Calculated properties

We ran DFT (PBEsol) on pyrite-type iron ditelluride (Pa-3) (remark: doubtful) and found that its electronic DOS in a window of about ±0.4 eV centered on the Fermi energy is 0.320 states/eV per atom.
When NbV₃ (Fm-3m) is calculated with DFT (PBEsol), the electronic DOS in a window of about ±0.4 eV centered on the Fermi energy is 1.558 states/eV per atom, the arithmetic mean of the Voigt and Reuss shear moduli is 29.06 GPa, the E_VRH is 82.93 GPa, the max. Γ phonon freq. (computed cell) is 254.9 cm-1, the enthalpy of mixing ΔH_mix with respect to pure Im-3m vanadium and Im-3m niobium is 54.77 meV atom⁻¹ and the Poisson's ratio from the Hill-averaged bulk and shear moduli is 0.427.
When rock-salt hafnium(III) nitride (Fm-3m) is calculated with DFT (PBE), the electronic DOS in a window of about ±0.4 eV centered on the Fermi energy is 0.305 states/eV per atom, the Drude ħω_p (rms average over x, y and z) is 9.144 eV and the direction-averaged resistivity scaling figure of merit (ρ_0λ) is 6.614 10⁻¹⁶ Ω m². Experiment gives HfN (Fm-3m) a plasma energy of 8.09 eV (film, 295 K, Drude-Lorentz fit to published optical spectra).
We ran GFN1-xTB (tight binding) on diamond-cubic Ge (Fd-3m) and found that its electronic DOS in a window of about ±0.4 eV centered on the Fermi energy is 0.061 states/eV per atom.
We ran r2SCAN meta-GGA on Mo (Im-3m) and found that its electronic DOS in a window of about ±0.4 eV centered on the Fermi energy is 0.590 states/eV per atom.
We ran WC on Sc₂AgRh (P4/mmm) and found that its electronic DOS in a window of about ±0.4 eV centered on the Fermi energy is 0.706 states/eV per atom.
We ran optB88-vdW on YZn (R-3m) and found that its electronic DOS in a window of about ±0.4 eV centered on the Fermi energy is 0.922 states/eV per atom.
We ran DFT (PBEsol) on body-centered cubic elemental tantalum and found that its electronic DOS in a window of about ±0.4 eV centered on the Fermi energy is 1.333 states/eV per atom, its arithmetic mean of the Voigt and Reuss shear moduli is 72.72 GPa, its E_VRH is 195.6 GPa, its elastic stiffness constant C11 is 293.9 GPa, its elastic stiffness constant C12 is 168.9 GPa and its elastic stiffness constant C44 is 80.45 GPa. When it is measured, the shear modulus is 69 GPa (annealed), the Young's modulus is 185 GPa (bcc, 293 K), the C11 is 266.04 GPa (bcc, single crystal, 298 K, adiabatic), the C12 is 158.2 GPa (0 K, adiabatic) and the C44 is 81.8 GPa (single crystal, 298 K).